First-principles data

Bi2MnInO6 in P1
functional: r2SCAN+U and HSE06
ε<sub>∞</sub>: 5.43
lattice contribution to the static dielectric constant: 30.9
n: 2.33
n<sub>max</sub> − n<sub>min</sub>: 0.184
reflectivity below the band gap: 0.160
electronic polarizability α<sub>e</sub>: 19.4 Å³ per formula unit

YAg3P2S8 in C2/c
functional: HSE06
ε<sub>∞</sub>: 5.28
n: 2.30
n<sub>max</sub> − n<sub>min</sub>: 0.148
reflectivity below the band gap: 0.155
electronic polarizability α<sub>e</sub>: 43.8 Å³ per formula unit

SrMnF6 in R-3m
functional: r2SCAN+U and HSE06
remark: has imaginary modes
ε<sub>∞</sub>: 2.57
n: 1.60
n<sub>max</sub> − n<sub>min</sub>: 0.059
reflectivity below the band gap: 0.053
electronic polarizability α<sub>e</sub>: 8.11 Å³ per formula unit
highest infrared-active longitudinal optical mode frequency: 711 cm^-1

La2SiO5 in C2/c
functional: r2SCAN
ε<sub>∞</sub>: 3.48
lattice contribution to the static dielectric constant: 12.9
n: 1.87
n<sub>max</sub> − n<sub>min</sub>: 0.053
reflectivity below the band gap: 0.091
electronic polarizability α<sub>e</sub>: 13.3 Å³ per formula unit
observed: La2SiO5 (P21/c): refractive index = 1.875 (at 589 nm, greatest principal value)

orthorhombic Ba2 Sr1 Te3 in Immm
functional: r2SCAN and r2SCAN+rVV10
ε<sub>∞</sub>: 5.39
lattice contribution to the static dielectric constant: 5.66
n: 2.32
n<sub>max</sub> − n<sub>min</sub>: 0.004
reflectivity below the band gap: 0.158
electronic polarizability α<sub>e</sub>: 35.0 Å³ per formula unit

Sr2HfTiO6 in Fm-3m
functional: r2SCAN
remark: has imaginary modes
ε<sub>∞</sub>: 4.73
n: 2.17
n<sub>max</sub> − n<sub>min</sub>: 0.000
reflectivity below the band gap: 0.137
electronic polarizability α<sub>e</sub>: 17.1 Å³ per formula unit
highest infrared-active longitudinal optical mode frequency: 770 cm^-1

SiSeS in Ima2
functional: HSE06
ε<sub>∞</sub>: 4.23
n: 2.06
n<sub>max</sub> − n<sub>min</sub>: 0.379
reflectivity below the band gap: 0.119
electronic polarizability α<sub>e</sub>: 9.76 Å³ per formula unit

MgMn3CrO8 in Cm
functional: HSE06
ε<sub>∞</sub>: 4.83
n: 2.20
n<sub>max</sub> − n<sub>min</sub>: 0.268
reflectivity below the band gap: 0.140
electronic polarizability α<sub>e</sub>: 19.0 Å³ per formula unit

tetragonal Ba1 Ca2 H14 Ti2 in I4/mmm
functional: r2SCAN
ε<sub>∞</sub>: 4.98
lattice contribution to the static dielectric constant: 6.90
n: 2.23
n<sub>max</sub> − n<sub>min</sub>: 0.268
reflectivity below the band gap: 0.145
electronic polarizability α<sub>e</sub>: 25.0 Å³ per formula unit

rock-salt NaCl in Fm-3m
functional: HSE06
ε<sub>∞</sub>: 2.40
n: 1.55
n<sub>max</sub> − n<sub>min</sub>: 0.000
reflectivity below the band gap: 0.046
electronic polarizability α<sub>e</sub>: 3.34 Å³ per formula unit
observed: electronic permittivity = 2.34, refractive index = 1.5443 (visible light)

orthorhombic Cl3 Fe1 K1 in Pnma
functional: HSE06
ε<sub>∞</sub>: 2.93
n: 1.71
n<sub>max</sub> − n<sub>min</sub>: 0.043
reflectivity below the band gap: 0.069
electronic polarizability α<sub>e</sub>: 11.2 Å³ per formula unit

monoclinic Ge1 In2 Te6 in C2/c
functional: HSE06
ε<sub>∞</sub>: 9.86
n: 3.14
n<sub>max</sub> − n<sub>min</sub>: 0.810
reflectivity below the band gap: 0.267
electronic polarizability α<sub>e</sub>: 60.4 Å³ per formula unit

hexagonal Ca2 O8 Sn3 in P6<sub>3</sub>mc
functional: HSE06
ε<sub>∞</sub>: 3.30
n: 1.82
n<sub>max</sub> − n<sub>min</sub>: 0.177
reflectivity below the band gap: 0.084
electronic polarizability α<sub>e</sub>: 19.1 Å³ per formula unit

FeScIn2O6 in R3
functional: HSE06
ε<sub>∞</sub>: 4.45
n: 2.11
n<sub>max</sub> − n<sub>min</sub>: 0.071
reflectivity below the band gap: 0.127
electronic polarizability α<sub>e</sub>: 15.1 Å³ per formula unit

trigonal Bi1 O6 Ru1 Ti1 in P312
functional: r2SCAN and HSE06
ε<sub>∞</sub>: 7.10
lattice contribution to the static dielectric constant: 48.3
n: 2.67
n<sub>max</sub> − n<sub>min</sub>: 0.145
reflectivity below the band gap: 0.206
electronic polarizability α<sub>e</sub>: 18.2 Å³ per formula unit

POF in P21
functional: HSE06
ε<sub>∞</sub>: 2.60
n: 1.61
n<sub>max</sub> − n<sub>min</sub>: 0.220
reflectivity below the band gap: 0.055
electronic polarizability α<sub>e</sub>: 3.78 Å³ per formula unit

K2Sn2S5 in C2/c
functional: HSE06
ε<sub>∞</sub>: 4.92
n: 2.22
n<sub>max</sub> − n<sub>min</sub>: 0.206
reflectivity below the band gap: 0.143
electronic polarizability α<sub>e</sub>: 31.8 Å³ per formula unit

Ag3ZnF6 in P21/c
functional: r2SCAN and HSE06
ε<sub>∞</sub>: 3.19
lattice contribution to the static dielectric constant: 6.09
n: 1.79
n<sub>max</sub> − n<sub>min</sub>: 0.201
reflectivity below the band gap: 0.080
electronic polarizability α<sub>e</sub>: 13.7 Å³ per formula unit

tetragonal Ba3 O5 Te1 Yb2 in P4/mmm
functional: HSE06
ε<sub>∞</sub>: 4.50
n: 2.12
n<sub>max</sub> − n<sub>min</sub>: 0.005
reflectivity below the band gap: 0.129
electronic polarizability α<sub>e</sub>: 29.0 Å³ per formula unit

NiO in Fm-3m
functional: HSE06
ε<sub>∞</sub>: 5.11
n: 2.26
n<sub>max</sub> − n<sub>min</sub>: 0.000
reflectivity below the band gap: 0.149
electronic polarizability α<sub>e</sub>: 2.52 Å³ per formula unit
observed: electronic permittivity = 5.7 (experimental column of Table I), refractive index = 2.37 (293 K), size of the birefringence = 0.003 (at 590 nm, thin layer, single antiferromagnetic domain below Néel temperature, optic axis [111], approximate)

triclinic Co3 Fe1 La4 O12 in P-1
functional: HSE06
ε<sub>∞</sub>: 5.90
n: 2.43
n<sub>max</sub> − n<sub>min</sub>: 0.103
reflectivity below the band gap: 0.174
electronic polarizability α<sub>e</sub>: 34.2 Å³ per formula unit

monoclinic Cl1 Gd1 O4 W1 in C2/m
functional: HSE06
ε<sub>∞</sub>: 3.26
n: 1.81
n<sub>max</sub> − n<sub>min</sub>: 0.098
reflectivity below the band gap: 0.082
electronic polarizability α<sub>e</sub>: 12.9 Å³ per formula unit

monoclinic Ba2 Cu2 Se5 Zr1 in C2/m
functional: r2SCAN and r2SCAN+rVV10
ε<sub>∞</sub>: 9.54
lattice contribution to the static dielectric constant: 21.3
n: 3.09
n<sub>max</sub> − n<sub>min</sub>: 0.555
reflectivity below the band gap: 0.261
electronic polarizability α<sub>e</sub>: 43.6 Å³ per formula unit

rhombohedral B4 La1 Mo3 O12 in R32
functional: r2SCAN+U and HSE06
ε<sub>∞</sub>: 3.76
lattice contribution to the static dielectric constant: 7.81
n: 1.94
n<sub>max</sub> − n<sub>min</sub>: 0.067
reflectivity below the band gap: 0.102
electronic polarizability α<sub>e</sub>: 25.9 Å³ per formula unit